DFT results

At the PBE level, In2O7Si2 in C2/m shows a volume of 12.4 Å³ per atom. Measurements on it find a volume of 11.89 Å³/atom (300 K, diffraction).